Computed values

When ScCu2InO4 (P-3m1, #164) (+2% biaxial strain in the (0001) plane) is calculated with DFT (PBE), the energy relative to the unstrained cell is 6.431 meV/atom and the mean in-plane stress, positive in tension is 3.639 GPa.
When In3GaSe3S (P3m1) (-2.4% biaxial strain in the (0001) plane) is calculated with PBE+rVV10L, the hole mass (harmonic mean over directions) is 0.233 m_e.
We ran GFN1-xTB (tight binding) on MoSSe (P-6m2, #187) (-2.4% uniaxial strain along [1-100]) (remark: doubtful: it relaxed to a cell whose proportions differ from the given one's by over 8%; without LO-TO splitting) and found that its top optical phonon is 395 cm⁻¹. Measurements on MoSSe (Janus 2H-type monolayer, P3m1) find a highest zone-centre phonon of 444 cm⁻¹ (monolayer, 10 K, Raman).
We ran DFT (LDA) on MnPdPtNi (Pmmm, #47) and found that its density of states within about 0.2 eV of the Fermi level is 1.087 states/eV per atom, its spin polarisation near the Fermi level is 7.50 % and its largest spin moment on one atom is 3.383 μB.